DFT results

Calculations on Nb2ZrHfO8 [#6] (using the HfZrTi2O8 cell parameters) with PBE yield a theoretical band gap of 0.00 eV.
With PBE0@PBE, we obtain for a two-dimensional crystal of ZrHfS4 a theoretical band gap of 2.91 eV.
Calculations on Ti3ZrO8 [#65] with RPBE yield a volume of 11.5 Å³/atom.
Calculations on Al5P3As2 [R3m] with PBE yield a density of 2.864 g/cm³, a mean distance to the nearest neighbour of 2.406 Å, a lattice constant a of 3.956 Å, a lattice constant c of 48.46 Å and a mean distance from the Al site to its 4 nearest neighbours of 2.423 Å.
Calculations on SnCdS2 [#160] (uniaxial ε_[1-100] = +1.5%, ε_⊥ = 0) with PBE+D3(BJ) (remark: doubtful) yield a static permittivity of 13.4.
With EAM (force field), we obtain for PdPt2Co3 [#123] (-0.8% [110] uniaxial strain) a volume of 12.9 Å³/atom.
Calculations on SnAl2MgO6 [#155] with r²SCAN yield a density of 5.110 g/cm³, a mean distance to the nearest neighbour of 1.907 Å, a lattice constant a of 5.089 Å, a lattice constant c of 12.74 Å and a mean distance from the Sn site to its 3 nearest neighbours of 1.968 Å.
Experiment gives In5P3As2 (alloy, F-43m) a band gap of 0.93 eV (film, 4 K, photoluminescence). With LDA, we obtain for In5P3As2 [I-4m2] (remark: doubtful: the gap is so narrow that the bands may be crossed or inverted) a theoretical band gap of 0.11 eV.
Calculations on Zn3Cd4BeSe8 [#6] with r2SCAN+D4 yield a mean electron mass of 0.14 m_e.
Calculations on Al2InLa2Sb [#44] ((001) biaxial strain, ε_∥ = -3%, ε_⊥ = 0) with PBEsol yield an energy relative to the unstrained cell of 22.55 meV/atom and a mean in-plane stress, positive in tension of -4.857 GPa.
Calculations on ZrTa2C2Si [P-3m1] with PBEsol yield a density of states within about 0.2 eV of the Fermi level of 0.596 states/eV per atom.
Calculations on AuMnSb [#129] with MACE-MPA-0 (machine-learned potential) (remark: not the ground state; without LO-TO splitting) yield a top optical phonon of 172 cm-1.
Calculations on SnIn [#194] ((11-20) in-plane biaxial strain of -1%) with PBEsol yield a strain normal to the (11-20) plane of 1.552 %.
Calculations on KH2PO3Se [#8] with PBEsol yield an elastic Debye temperature of 305.8 K.
When NiB (Cmcm) is measured, the volume is 8.02 Å³/atom (diffraction). Calculations on nickel monoboride [#221] with PBE yield a volume of 8.0 Å³/atom.
With PBEsol, we obtain for Hg6STe5 [#115] an energy of formation of -0.12 eV/atom.